DFT results

formula	symmetry	theory	mean atomic volume [Å³/atom]	experiment
LiBO2	P2_1	DFT (r2SCAN)	9	LiBO2 (P21/c): volume 9.26 Å³/atom (diffraction)